Computed values

[GGA-PBEsol] ordered VGe0.5Sn0.5 (P3m1): E_f = 0.3 eV per atom
[r²SCAN] CdHg3S3Se3Zn2 (P31m): electron effective mass m* = 0.06 m0
[PBE+U] potassium manganese iron fluoride K2MnFeF8 (P2_1/c): E_f = -2.9 eV per atom
[MACE-MPA-0+D3(BJ) (machine-learned potential)] monoclinic selenium (P2_1/c): volume = 31 Å³ per atom [lab value: volume 29.25 Å³/atom (150 K, diffraction)]
[GGA-PBEsol] Ni2Al5 intermetallic (I4/mmm), +1.2% uniaxial strain parallel to [110]: density of states N(E) averaged over approximately EF ± 0.2 eV = 0.323 states/eV per atom
[GFN1-xTB (tight binding)] ordered Sn0.2Si0.8 (R-3m), +1.2% (10-10) biaxial strain: volume = 24 Å³ per atom
[GGA-PBEsol] ordered AlAs0.25Sb0.75 (I-42m) (remark: doubtful): direction-averaged optical dielectric constant = 11.55, long-wavelength index of refraction (isotropic average) = 3.399
[PET-OMat-S (machine-learned potential)] yttrium scandium aluminum nitride YSc2AlN4 (I-4m2) (remark: without LO-TO splitting): highest phonon wavenumber at q = 0 (without LO–TO splitting) = 615 cm⁻¹